Simulation summary

CrB4 (space group Immm, #71) / GGA-PBEsol / average volume per atom: 7.3 Å³ per atom; vs lab value: volume 7.45 Å³/atom (diffraction)
Pt3In5Ga (space group I-4m2), (100) surface, 9.1 Å film / AM05 / DOS within ~0.2 eV of EF: 0.449 states/eV per atom
In6Te3Se2S (space group P3m1, #156), substitutional Cd on the In site (site 5 of 6), dopant: Cd, 5.56% / r2SCAN+D3(BJ) / a-axis lattice constant: 4.160 Å / c lattice constant: 25.52 Å / average of the 4 shortest interatomic distances from the doping site: 2.785 Å / relative change in mean atomic volume: -0.724 %
In4GaP3As2 (space group R3m, #160), (11-20) surface, film thickness 4.2 Å / GGA-PBEsol / computed band-gap energy: 1.65 eV
HfSSe (space group P2_1/m, #11), sheet, 2-layer slab / HSEsol / CBM depth below vacuum: 5.02 eV
LiAg3 (space group I4/mmm), (100) surface, 5.9 Å film / PBE+D4 / electron work function: 4.00 eV
Ba2ZnBiSb (space group Ima2, #46) / GGA-PBE (remark: doubtful: the gap is so narrow that the bands may be inverted) / electron effective mass: 0.61 m₀
AlGaNP (space group R3m), neutral Al-on-P antisite, 28-atom cell, from the pure elements / AM05 (remark: doubtful: it includes the strain energy of another functional's geometry) / E_form: 1.87 eV
Pt3Ag2 (space group C2/m, #12) / r²SCAN / formation energy per atom: 0.02 eV/atom
Zn6Se2STe3 (space group P31m, #157) / GGA-PBEsol / D_calc: 5.445 g cm⁻³ / average nearest-neighbor distance ⟨dNN⟩: 2.438 Å / a-axis lattice constant: 7.101 Å / c lattice constant: 6.739 Å / average bond length from Se to its 4 closest atoms: 2.493 Å / average bond length from S to its 4 closest atoms: 2.372 Å
ordered Si0.5Ge0.5O2 (space group P-42_1m, #113), (100) surface, film thickness 8.7 Å / GGA-PBE / ionisation energy: 8.35 eV
Hf2Ta2NbC5 (space group Cm, #8), neutral Hf-on-Ta antisite (site 1 of 2), 30-atom supercell / WC / DOS within ~0.4 eV of EF: 0.270 states/eV per atom
ordered AuAl0.5Ga1.5 (space group Pn-3m, #224) / GGA-PBE / B0: 74 GPa
β-Sn3N4 (space group P63/m), (0001) surface, 8.7 Å film / r²SCAN / computed direct gap Eg,dir: 0.330 eV; vs lab value: bulk Sn3N4 (γ, spinel, Fd-3m): band gap 1.55 eV
MoAs (space group P6_3/mmc, #194), substitutional W on the Mo site (site 2 of 2), 1-in-16 replacement / GGA-PBEsol / substitution energy E_sub: 0.72 eV
TaGe2 (space group Fddd), (001) surface, 11.1 Å film / GGA-PBE / DOS within ~0.2 eV of EF: 0.633 states/eV per atom